Compound & Space group & System & Method & Remark & Result & experiment \\
\hline
hexagonal S$_3$W & P6/mmm & - & PET-MAD-S 1.6 (machine-learned potential) & - & average volume per atom 27.1 Å³/atom & - \\
hexagonal CoCu$_3$ & P$\bar{6}$m2 & - & EAM (force field) & - & B$_0$ 139 GPa & - \\
orthorhombic ordered Ga$_{0.75}$Al$_{0.25}$P & Amm2 & +2% biaxial strain in the (001) plane, other dimensions held & PBE0@PBE & - & computed E$_g$ 2.82 eV & - \\
In4Se3S & R3m & -0.8% biaxial strain in the (0001) plane & PBE+D3(BJ) & doubtful & E$_{strained}$ − E$_{unstrained}$ 0.865 meV atom⁻¹ & - \\
hexagonal As$_3$Cd$_4$Cu & P$\bar{6}$m2 & - & AM05 & - & computed E$_g$ 0.00 eV & - \\
rhombohedral CNTiW & R3m & - & SCAN & - & density of electronic states g(E) within roughly 0.2 eV on either side of the Fermi level 0.318 states/eV per atom; ⟨v$_F$⟩ 6.447 10⁵ m/s & - \\
trigonal MoNbS$_4$ & P$\bar{3}$m1 & - & PBE & doubtful & density of electronic states g(E) within roughly 0.4 eV on either side of the Fermi level 0.349 states/eV per atom & - \\
GaAl3O6 & R-3 & R-3 order with 50% unlike pairs & PBEsol & - & ΔE relative to the R3 configuration 3.243 meV atom⁻¹ & - \\
trigonal CdS$_3$SeZn$_3$ & P3m1 & - & r²SCAN & - & computed minimum vertical band gap 1.976 eV & - \\
rhombohedral AlBiO$_3$ & R3c & on the lattice of BiFeO3 & HSE06 & - & computed E$_g$ 4.17 eV & - \\
hexagonal Hf$_3$SiTa$_2$ & P6$_3$/mmc & - & PBEsol & - & density of electronic states g(E) within roughly 0.4 eV on either side of the Fermi level 0.815 states/eV per atom & - \\
orthorhombic B$_2$FeNi & Pmn2$_1$ & +2% biaxial strain in the (001) plane, other dimensions held & LDA & doubtful & density of electronic states g(E) within roughly 0.2 eV on either side of the Fermi level 0.292 states/eV per atom & - \\
Al2Ir & P4/mmm & - & PBE & - & average volume per atom 17.3 Å³/atom & - \\
rhombohedral AsClCuIn & R3m & - & HSE06 & - & computed minimum vertical band gap 1.151 eV & - \\
tetragonal BaO & P4/nmm & - & r2SCAN+rVV10 & without LO-TO splitting & top zone-centre optical mode 306 1/cm & BaO (Fm-3m): highest zone-centre phonon = 146 cm⁻¹ (infrared TO mode) \\
thortveitite (O$_7$Sc$_2$Si$_2$) & - & +3% biaxial strain in the (001) plane & PBE & - & average volume per atom 12.1 Å³/atom & unstrained O7Sc2Si2 (C2/m): volume = 11.47 Å³/atom (diffraction) \\
tetragonal Al$_2$GaInP$_4$ & P$\bar{4}$m2 & - & PBE & - & B$_0$ 75 GPa & - \\
monoclinic Al$_2$As$_5$GaIn$_2$ & Cm & - & PBE+D3(BJ) & - & computed minimum vertical band gap 0.594 eV & - \\
rhombohedral Cu$_2$OSe & R$\bar{3}$m & - & revPBE & - & ΔH$_f$ -0.12 eV/atom & - \\
ZrTiSn2Te8 & P2/m & +0.8% biaxial strain in the (100) plane & LDA & - & average volume per atom 29.8 Å³/atom & - \\
GeSe & - & freestanding sheet, -1% biaxial strain in its plane & PW91 & - & min. optical phonon freq. at Γ (imag. as negative) 72.28 1/cm & - \\
Pb4SeTe3 & R-3m & -3% uniaxial strain along [11-20] & rev-vdW-DF2 & - & E$_{strained}$ − E$_{unstrained}$ 4.605 meV atom⁻¹; axial stress under uniaxial loading (tensile positive) -1.435 GPa & - \\
Ge$_2$InS$_5$Sb & - & freestanding sheet & LAK & - & computed E$_g$ 1.24 eV & - \\
Hf3GeO8 & Cmmm & - & r²SCAN & - & theoretical density 9.926 g cm⁻³; mean nearest-neighbor separation 2.123 Å; unit-cell parameter a 7.054 Å; unit-cell edge length b 9.955 Å; lattice parameter c 3.507 Å; average Ge-site bond length (8 nearest neighbors) 2.106 Å & - \\
tetragonal Cd$_2$Se$_3$Zn & I$\bar{4}$m2 & - & PW91 & - & computed E$_g$ 0.69 eV & Cd2Se3Zn (alloy, P63mc): band gap = 1.99 eV (295 K, photoluminescence) \\
monoclinic AlLaO$_8$Ta$_2$ & P2 & - & PBE & - & ΔH$_f$ -2.97 eV/atom & - \\
tetragonal CaLiSb & P4/nmm & +2% biaxial strain in the (001) plane & PET-OMat-S+D3(BJ) (machine-learned potential) & without LO-TO splitting & top zone-centre optical mode 390 1/cm & - \\
monoclinic GeMoSi$_5$W$_2$ & Cm & +3% uniaxial strain along [001] & PBE & - & unit-cell parameter a 8.583 Å; unit-cell edge length b 3.220 Å; lattice parameter c 10.04 Å; theoretical density 8.798 g cm⁻³; mean nearest-neighbor separation 2.612 Å; smallest first-neighbour distance of germanium 2.606 Å & - \\
anatase-type O$_2$Sn & I4$_1$/amd & +3% uniaxial strain along [001] & LDA & - & min. optical phonon freq. at Γ (imag. as negative) 146.5 1/cm; ⟨ε$_∞$⟩ 4.138 & unstrained O2Sn (rutile, P42/mnm): electronic permittivity = 4 \\
trigonal MoN$_2$Nb & P$\bar{3}$m1 & +1.6% biaxial strain in the (0001) plane & r²SCAN & - & density of electronic states g(E) within roughly 0.2 eV on either side of the Fermi level 0.406 states/eV per atom; ⟨v$_F$⟩ 5.767 10⁵ m/s & - \\
monoclinic S$_8$Ti$_5$Tl & C2/m & +1.2% biaxial strain in the (001) plane & PET-OMAD-S (machine-learned potential) & - & E$_{strained}$ − E$_{unstrained}$ 1.830 meV atom⁻¹; mean in-plane stress σ$_∥$ (positive = tensile) 1.340 GPa & - \\
orthorhombic Si$_4$TaTi$_3$ & Pmmm & - & MACE-MPA-0 (machine-learned potential) & - & average volume per atom 14.8 Å³/atom & - \\